We ran SevenNet-l3i5 (machine-learned potential) on the (11-20) surface of Na3LiS4 (space group P-6m2) (8.6 Å film) and found that its E<sub>surf</sub> is 0.3 J m-2.

We ran DFT (PBE) on an aluminium tantalate(100) slab (space group No. 12) (film thickness 17.4 Å) and found that its theoretical direct band gap is 3.959 eV.

When CrKAs<sub>2</sub>S<sub>7</sub> (space group No. 5) is calculated with HSE06 hybrid DFT, the theoretical largest E<sub>g</sub> near the Fermi energy is 2.216 eV, the theoretical ε(lowest unoccupied) − ε(highest occupied) is 2.216 eV and the largest local magnetic moment (spin contribution) is 2.940 μ_B.

When neutral interstitial aluminum in AlInMgO<sub>4</sub> (space group No. 160) (simulation box of 28 atoms) is calculated with DFT (PBE), the maximum host-atom displacement Δr<sub>max</sub> is 0.886 angstrom.

When ordered Sc<sub>0.6</sub>In<sub>0.4</sub>N (space group No. 166) is calculated with SevenNet-0 (machine-learned potential), the Hill shear modulus is 80.45 GPa, the VRH-averaged elastic modulus E is 208.9 GPa, the elastic constant C<sub>11</sub> is 297.6 GPa, the elastic constant C<sub>12</sub> is 121.1 GPa, the elastic constant C<sub>13</sub> is 103.9 GPa and the elastic constant C<sub>33</sub> is 299.6 GPa.

When a protactinium diantimonide(100) slab (space group No. 129) (film thickness 8.6 Å) is calculated with r2SCAN meta-GGA, the average nearest-neighbor distance ⟨d<sub>NN</sub>⟩ is 3.038 angstrom, the separation of the film's two opposite outermost atomic planes is 6.850 angstrom and the shortest interatomic distance d<sub>min</sub> is 2.993 angstrom.

We ran DFT (PBEsol) on a SrLi<sub>4</sub>N<sub>2</sub>(110) slab (space group No. 141) (film thickness 4.0 Å) and found that its E<sub>surf</sub> is 1.4 J m-2.

When a R8 germanium(11-20) slab (space group No. 148) (H-capped slab of thickness 7.5 Å) is calculated with DFT (PBE), the z<sub>max</sub> − z<sub>min</sub> of the non-H nuclei in the slab is 6.962 angstrom and the shortest distance between non-H atoms is 2.435 angstrom.

We ran PBE+D3(BJ) on niobium(IV) selenide (space group No. 8) and found that its a-axis length is 5.928 angstrom, its b-axis length is 3.422 angstrom, its cell parameter along the c axis is 6.502 angstrom, its density ρ is 6.628 g/cm^3, its average nearest-neighbor distance ⟨d<sub>NN</sub>⟩ is 2.593 angstrom and its average nearest-neighbor distance around Se (CN = 3) is 2.594 angstrom. In experiments on NbSe2 (hexagonal, P63/mmc), the density is 6.3 g/cm³ (298 K).

When a sheet of graphite (C) (space group P63/mmc) (5 layers) is calculated with DFT (PBEsol) (remark: doubtful), the work function φ is 4.4 eV. Measurements on C (bilayer graphene, P63/mmc) find a work function of 4.69 eV (few layers, 2 layers, 300 K, scanning Kelvin probe microscopy).

We ran DFT (PBE) on Ti<sub>4</sub>PbBa<sub>3</sub>O<sub>12</sub> (space group No. 107) and found that its density ρ is 6.088 g/cm^3, its average nearest-neighbor distance ⟨d<sub>NN</sub>⟩ is 2.059 angstrom, its a-axis length is 7.921 angstrom, its cell parameter along the c axis is 8.716 angstrom, its average nearest-neighbor distance around Pb (CN = 4) is 2.504 angstrom and its average nearest-neighbor distance around Ba (CN = 4) is 2.802 angstrom.

When a WGeSi(100) slab (space group No. 107) (film thickness 4.9 Å) is calculated with optB86b-vdW, the work function φ is 4.9 eV.

When Hf4AgZnAl2Ga4 (space group P-1) is calculated with DFT (PBE), the electronic density of states near the Fermi level (within about 0.4 eV) is 0.516 states/eV per atom.

When an isolated sheet of GST-124 (space group No. 160) (1L nanosheet) is calculated with DFT-LDA (remark: doubtful: it includes the strain energy of another functional's geometry), the ΔH<sub>f</sub> is 0.0 eV per atom.

We ran DFT (PBE) on the (010) surface of HfZrWN3 (space group Imm2) (8.9 Å film) and found that its electronic density of states near the Fermi level (within about 0.2 eV) is 0.384 states/eV per atom.

When a (100)-cut slab of indium(III) antimonide (approx. thickness 12 Å, As instead of the outermost Sb) is calculated with DFT (PBEsol), the theoretical electronic band gap is 0.0 eV.

We ran DFT (PBEsol) on an ordered Si<sub>0.5</sub>Ge<sub>0.5</sub>(100) slab (space group No. 51) (H-capped slab of thickness 7.9 Å) and found that its z<sub>max</sub> − z<sub>min</sub> of the non-H nuclei in the slab is 5.889 angstrom and its shortest distance between non-H atoms is 2.345 angstrom.

When an AlNiCu(100) slab (space group No. 107) (film thickness 4.4 Å) is calculated with DFT (PBE), the average nearest-neighbor distance ⟨d<sub>NN</sub>⟩ is 2.469 angstrom, the separation of the film's two opposite outermost atomic planes is 2.951 angstrom and the shortest interatomic distance d<sub>min</sub> is 2.426 angstrom.

We ran r2SCAN+SOC on zirconium monosulfide (space group No. 194) (remark: doubtful: it includes the strain energy of another functional's geometry) and found that its ΔH<sub>f</sub> is -1.8 eV per atom.

We ran DFT (PBEsol) on Rb<sub>3</sub>CsAs<sub>4</sub>O<sub>8</sub> (space group No. 6) and found that its mixing enthalpy with respect to Pbcm RbAsO<sub>2</sub> and Pbcm CsAsO<sub>2</sub> is 3.664 meV per atom.

We ran DFT (PBEsol) on a Zr<sub>2</sub>CN(10-10) slab (space group No. 166) (film thickness 5.6 Å) and found that its work function φ is 3.8 eV.

When a sheet of BaSnF4 (space group P4/nmm) (1 layer) is calculated with PBE+D3(BJ) (remark: doubtful), the electron effective mass is 0.77 m₀.

When zinc-blende AlP (space group F-43m) is calculated with HSE06 hybrid DFT, the theoretical electronic band gap is 2.3 eV. In experiments on it, the band gap is 2.52 eV (0 K, indirect).

When Ga<sub>7</sub>InSe<sub>7</sub>S (space group No. 156) is calculated with PBE+D3(BJ), the a-axis length is 3.788 angstrom and the cell parameter along the c axis is 32.02 angstrom.